Calculated properties

intermetallic Al$_{3}$Pt (space group Pm$\bar{3}$m) by r²SCAN+rVV10 -> density of states within about 0.2 eV of the Fermi level 0.424 states/eV per atom, mean Fermi velocity 6.786 10⁵ m/s
intermetallic Pd$_{2}$In$_{3}$ (space group P$\bar{3}$m1) by RPA@r²SCAN -> formation energy -0.55 eV/atom; vs lab value: formation enthalpy = -0.5724 eV/atom (powder, 320 K, tin solution calorimetry)
intermetallic TiTaCr$_{4}$ (space group F$\bar{4}$3m), biaxial ε$_{∥}$ = +2%, (110) plane by r²SCAN+rVV10 -> computed band gap 0.00 eV
BaInP (barium indium phosphide) (space group P3m1) by PBEsol (remark: doubtful: two programs disagree under PBEsol) -> mean electron effective mass 1.15 m_e